Calculated properties

Ag3VO4 (space group C2/c) (-2.25% biaxial strain in the (001) plane) was studied in GGA-PBEsol (remark: without LO-TO splitting), where its maximum zone-center phonon frequency (no LO-TO splitting) equals 793 cm-1. Experimentally, unstrained Ag3VO4 (C2/c) has a highest zone-centre phonon of 822 cm⁻¹ (powder, 295 K, Raman spectroscopy).
rock-salt InAs was studied in GFN1-xTB (tight binding), where its elastic stiffness coefficient c11 equals 293.9 GPa, its elastic stiffness coefficient c12 equals -7.40 GPa and its elastic stiffness coefficient c44 equals -5.58 GPa.
Within PET-MAD-S 1.6 (machine-learned potential), ordered In0.5Al0.5Bi (space group R3m, rhombohedral) is found to have a bulk elastic modulus of 41 GPa.
Al2YLaO6 (space group I-42m, tetragonal) ((001) in-plane biaxial strain of +1.5%) was studied in GGA-PBE (remark: doubtful), where its mh* (harmonic average over directions) equals 2.304 m₀.
CoRuMoNb (space group Pmmm, orthorhombic) ((001) in-plane biaxial strain of +2.4%) was studied in GGA-PBE, where its longest Co bond length in the first coordination shell equals 2.769 Å and its lattice strain perpendicular to the (001) planes equals -3.627 %.
AlBAs2 (space group R3m, rhombohedral) (+3.6% strain applied along the [1-100] axis) was studied in GGA-PBEsol (remark: doubtful: the gap is so narrow that the bands may be crossed or inverted), where its computed minimum direct band gap equals 0.136 eV.
Within PBE0@PBE, YAlSe3 (space group R32) (-1% biaxial strain in the (0001) plane) is found to have a computed minimum direct band gap of 2.782 eV.
ordered W0.5Mo0.5SSe (space group Pm, monoclinic) ((001) in-plane biaxial strain of +3%) was studied in r²SCAN+D3(BJ), where its total energy per atom referenced to zero strain equals 26.36 meV per atom and its ⟨σ∥⟩ (tension positive) equals 7.118 GPa.
Within SCAN, BiScSr2O6 (space group C2/c, monoclinic) (remark: doubtful: it includes the strain energy of another functional's geometry) is found to have a formation enthalpy of -2.69 eV per atom.
ZnGeAs2 (space group P-4m2, tetragonal) was studied in r²SCAN, where its Debye temperature from elastic constants equals 327.6 K. Measurements on ZnGeAs2 (I-42d) find a Debye temperature of 263 K (from elastic constants).
Within GGA-PBE, MoHf2CN2 (space group P3m1, trigonal) (keeping the Ti2MoCN2 lattice) is found to have an average DOS within approximately ±0.2 eV of the Fermi level of 0.304 states/eV per atom.
Ta5Hf2C7 (space group I4/mmm, tetragonal) (+3% strain applied along the [110] axis) was studied in SevenNet-0 (machine-learned potential), where its cell volume per atom equals 11.8 A^3/atom.
ordered Mg0.875Zn0.125O (space group P2/m, monoclinic) (+1.2% shear deformation between [100] and [010]) was studied in r²SCAN, where its effective mass of electrons equals 0.38 m₀.
Within GGA-PBEsol, Ag3SbO4 (space group P-43n) (remark: doubtful: it includes the strain energy of another functional's geometry) is found to have a formation enthalpy of -0.50 eV per atom.
Within HSE06@PBE, In2BAlN4 (space group I-4, tetragonal) is found to have a computed minimum direct band gap of 2.603 eV.
InP (+1.5% strain along the [110] axis, no transverse cell relaxation) was studied in r²SCAN, where its mean nearest-neighbor separation equals 2.565 Å, its d_min(P–first shell) equals 2.565 Å and its longest P bond length in the first coordination shell equals 2.575 Å.
SiO2 (space group P6_222, hexagonal) was studied in MACE-MPA-0 (machine-learned potential), where its structural energy difference relative to the P43212 form equals 12.19 meV per atom.
ordered Cd0.5Zn0.5Sn2O5 (space group Amm2, orthorhombic) was studied in GGA-PBEsol, where its cell volume per atom equals 13.7 A^3/atom.
K6ZnTe4 (space group P63mc) was studied in PET-OMat-S (machine-learned potential), where its cell volume per atom equals 40.3 A^3/atom.
Within vdW-DF-cx, H4NF (space group P63mc) (+6.75% shear strain between [1-100] and [0001]) is found to have a computed band gap Eg of 6.36 eV.
Sn2Pt (space group P31m, trigonal) was studied in r²SCAN (remark: doubtful: it includes the strain energy of another functional's geometry), where its formation enthalpy equals -0.30 eV per atom.
Within GGA-PBEsol, Y4Sc3InN8 (space group P2/m) is found to have a computed minimum direct band gap of 0.328 eV.
Ge3Sb2S3Te3 (space group Cm, monoclinic) ((100) in-plane biaxial strain of -1.5%) was studied in r²SCAN, where its total energy per atom referenced to zero strain equals 2.825 meV per atom and its ⟨σ∥⟩ (tension positive) equals -1.033 GPa.
FeHgBa2S4 (space group P4/mmm, tetragonal) was studied in HSEsol, where its net magnetic moment μ equals 0.46 μB per atom.
cassiterite (SnO2) ((001) in-plane biaxial strain of +1%) was studied in PBE+D3, where its total energy per atom referenced to zero strain equals 2.004 meV per atom and its ⟨σ∥⟩ (tension positive) equals 2.500 GPa.
ordered Hf0.5Zr0.5VSi2 (space group Pm, monoclinic) was studied in PET-OMat-S (machine-learned potential), where its cell volume per atom equals 15.3 A^3/atom.
LuLaO3 (space group P3m1, trigonal) ((0001) in-plane biaxial strain of -1.2%) was studied in MACE-MPA-0 (machine-learned potential) (remark: without LO-TO splitting), where its maximum zone-center phonon frequency (no LO-TO splitting) equals 505 cm-1.
Ga3PAs2 (space group P3m1, trigonal) was studied in GGA-PBE, where its mh* (harmonic average over directions) equals 0.091 m₀.
NiRuMnGe (space group F-43m, cubic) was studied in GGA-PBEsol, where its average DOS within approximately ±0.2 eV of the Fermi level equals 0.736 states/eV per atom, its mean carrier speed at the Fermi energy equals 2.898 10⁵ m/s, its near-EF spin polarization equals -33.14 % and its largest on-site spin moment equals 3.291 μ_B.
WTiN (space group P4/nmm, tetragonal) was studied in PET-OMAD-S (machine-learned potential), where its minimum optical phonon frequency ω_min at the Γ point (imaginary modes negative) equals 87.31 cm-1.
W2As3 (space group C2/m, monoclinic) (+1.6% strain applied along the [100] axis) was studied in PET-OMat-S (machine-learned potential), where its cell volume per atom equals 17.9 A^3/atom.
Within GGA-PBE, ordered YRe2Si0.5Ge0.5C (space group Amm2, orthorhombic) ((001) in-plane biaxial strain of +1.6%) is found to have a longest Y bond length in the first coordination shell of 3.424 Å and a lattice strain perpendicular to the (001) planes of -1.316 %.